r2SCAN predicts that ZnTe has a Poisson's ratio (Hill average) of 0.278, a longitudinal speed of sound in a polycrystal of 3.861 km/s, a transverse speed of sound in a polycrystal of 2.140 km/s and an elastic Debye temperature of 232.9 K. Measurements on it find a Poisson's ratio of 0.3, a longitudinal speed of sound of 3.8 km/s (298 K) and a Debye temperature of 225 K (from low-temperature elastic constants, on a single crystal).

revTPSS gives TiV2TaO8 (Pm, #6) a density of states within about 0.4 eV of the Fermi level of 0.299 states/eV per atom, a spin polarisation near the Fermi level of 99.20 % and a largest spin moment on one atom of 1.445 μB.

EAM (force field) gives Fe2CoPtNi8 (Amm2, #38) (remark: without LO-TO splitting) a highest zone-center phonon of 312 cm⁻¹.

r2SCAN predicts that TaP (P-6m2, #187) (+2.4% biaxial strain in the (0001) plane) has a lowest optical phonon at the zone centre (negative if imaginary) of 312.1 cm⁻¹.

r2SCAN gives HfZrO4 (P-4m2) (remark: doubtful: it includes the strain energy of another functional's geometry) a formation energy of -3.82 eV per atom.

PET-OMat-S+D3(BJ) (machine-learned potential) gives MgZn5O6 (P3m1, #156) (+1% biaxial strain in the (0001) plane) an energy relative to the unstrained cell of 1.486 meV/atom and a mean in-plane stress, positive in tension of 1.952 GPa.

PBEsol predicts that CsKCdSe2 (P-4m2, #115) has a calculated smallest direct gap of 1.182 eV.

MACE-MPA-0 (machine-learned potential) gives Ti2HfCN2 (P3m1, #156) (remark: without LO-TO splitting) a highest zone-center phonon of 582 cm⁻¹.